## dinickel germanide (space group P6_3/mmc)
PBE results
atomic volume: 12.0 A^3/atom

## ordered Ti0.5Hf0.5Si (space group Pmmm)
RPBE results
remark: doubtful: it includes the strain energy of another functional's geometry
formation energy per atom: -0.41 eV/atom

## Hg6ZnSeTe6 (space group R3m)
PET-OMAD-S (machine-learned potential) results
formation energy per atom: -0.16 eV/atom

## Pt4Se5Te3 (space group P3m1), +3% uniaxial strain along [1-100]
PBE+D3(BJ) results
unit-cell parameter a: 3.966 Å
lattice constant c: 19.30 Å
crystal density: 10.03 g cm⁻³
mean NN distance: 2.595 Å
shortest center-to-vertex distance in the Te coordination polyhedron: 2.640 Å
largest Te–ligand distance in the first coordination shell: 2.693 Å

## CuSn2ZnO4 (space group P4mm), at 2 gigapascals
rVV10 results
atomic volume: 14.6 A^3/atom

## Pt3Zn3Ge2 (space group Pm), (001) plane strained biaxially by -2.4%, remaining dimensions unchanged
PBE results
electronic DOS in a window of about ±0.2 eV centered on the Fermi energy: 0.306 states/eV per atom

## cubic perovskite yttrium monoaluminate (space group Pm-3m)
HSE06@PBE results
computed E_g: 4.72 eV

## WMoCuAl5 (space group P4/mmm), under biaxial strain of +1.5% in the (110) plane
SevenNet-l3i5 (machine-learned potential) results
atomic volume: 15.1 A^3/atom

## YFeNi4Se8 (space group F-43m), at 6 GPa
PBE results
atomic volume: 19.2 A^3/atom

## Ti3Nb2VN6 (space group Amm2), +3% biaxial strain in the (001) plane
r2SCAN results
unit-cell parameter a: 5.438 Å
lattice parameter b: 3.011 Å
lattice constant c: 14.93 Å
crystal density: 6.309 g cm⁻³
mean NN distance: 2.132 Å
shortest center-to-vertex distance in the V coordination polyhedron: 2.100 Å

## ordered Mg0.25Cd0.5Hg0.25Se (space group Pmm2)
PBE results
minimum optical phonon frequency ω_min at the Γ point (imaginary modes negative): 27.07 cm-1

## magnesium diiodide (space group R-3m), under biaxial strain of +1.5% in the (0001) plane
HSEsol results
computed direct band gap: 4.446 eV

## GeSSe (space group P3m1)
PET-MAD-S 1.6+D3(BJ) (machine-learned potential) results
K_0: 40 GPa

## HfSnSe4 (space group P2/m)
LDA results
electronic DOS in a window of about ±0.2 eV centered on the Fermi energy: 0.247 states/eV per atom

## Ge2Sc2Te5 (space group P-3m1), under biaxial strain of -2.4% in the (0001) plane
LDA results
E_strain: 9.862 meV atom⁻¹
mean in-plane stress σ_∥ (positive = tensile): -2.511 GPa

## Hf2ZrTiO8 (space group Pm), +1.5% biaxial strain in the (010) plane
PBEsol results
atomic volume: 11.2 A^3/atom

## ordered Hf0.5Zr0.5TaS4 (space group P2/m), -1% uniaxial strain parallel to [010]
PBE+D3(BJ) results
electronic DOS in a window of about ±0.4 eV centered on the Fermi energy: 0.339 states/eV per atom
E_strain: 0.986 meV atom⁻¹
uniaxial stress (+ tensile, − compressive): -1.609 GPa

## Cs3BiSbBr9 (space group P3m1), +3.38% shear strain between [11-20] and [1-100]
AM05 results
computed direct band gap: 2.117 eV

## LiTaTeO6 (space group Imma), in the LiBiTeO6 lattice
r2SCAN results
mean NN distance: 2.009 Å
mean distance d_avg of the 6 nearest atoms from the Ta site: 1.981 Å

## Pb5P (space group R32)
PBE results
formation energy per atom: 0.18 eV/atom

## Sr3ZrTi2O9 (space group P4/mmm)
rigid-ion Morse (force field) results
K_0: 173 GPa

## TiO2(B) (space group C2/m), -1.5% biaxial strain in the (001) plane
SevenNet-l3i5 (machine-learned potential) results
atomic volume: 12.0 A^3/atom
measured: unstrained TiO2 (P42/mnm): volume = 10.39 Å³/atom (300 K, diffraction)

## TlIn3SbBi3 (space group Amm2)
r2SCAN results
electronic DOS in a window of about ±0.2 eV centered on the Fermi energy: 0.302 states/eV per atom

## CrVS4 (space group P-6m2), [11-20]–[0001] shear strain: +6.75%
vdW-DF-C09 results
total magnetic moment per atom: 0.06 μB per atom